ScNbO4 [P-4m2, tetragonal], P = 6 GPa
functional: GW (G0W0@PBE)
calculated direct gap E_g,dir: 3.182 eV
measured: ScNbO4 (monoclinic wolframite-type, P2/c) at ambient pressure: band gap = 4.8 eV (powder, UV-vis diffuse reflectance)

PbSiGe2 [P-4m2, tetragonal]
functional: DFT-PBE
formation energy: 0.2 eV per atom

GaSe, 2D sheet
functional: LAK
electron affinity (EA): 3.7 eV

cubic perovskite EuTiO3, P = 9 GPa
functional: DFT-PBEsol
unit-cell parameter a: 3.824 Å
ρ_calc: 7.357 g/cm3
nearest-neighbor distance averaged over all atoms: 2.071 Å
minimum first-shell coordination distance d_min of Eu: 2.704 Å
distance from Eu to its farthest first-shell neighbor: 2.704 Å
ΔV/V_0: -4.145 %
measured: EuTiO3 (cubic perovskite, Pm-3m) at ambient pressure: a = 3.905 Å; EuTiO3 (perovskite type, Pm-3m) at ambient pressure: density = 6.952 g/cm³ (X-ray cell volume)

spinel Y2CdS4 [Fd-3m], +1% biaxial strain in the (001) plane, other dimensions held
functional: DFT-r2SCAN
electron effective mass: 0.26 m_0

WMo3Se4Te4 [P3m1, trigonal]
functional: rVV10
V/N: 24 A^3/atom

Hf5Zr2N7 [C2/m]
functional: DFT-PBE
minimum first-shell coordination distance d_min of Hf: 2.249 Å
distance from Hf to its farthest first-shell neighbor: 2.294 Å

Ba3SnTa2O9 [P63/mmc, hexagonal]
functional: HSE06@PBE
calculated band gap E_g: 3.2 eV

LiInO2 [I41/amd, tetragonal], under biaxial strain of -1.2% in the (001) plane
functional: RPBE
V/N: 12 A^3/atom

Ta [Fm-3m, cubic]
functional: DFT-PBEsol
V/N: 18 A^3/atom
measured: Ta (P-421m): volume = 18.44 Å³/atom (295 K, diffraction)

LuIn3O6 [Cm, monoclinic]
functional: DFT-PBEsol
formation energy: -2.0 eV per atom

B1 PbS
functional: HSE03
calculated band gap E_g: 0.8 eV
measured: band gap = 0.41 eV (cubic, 298 K)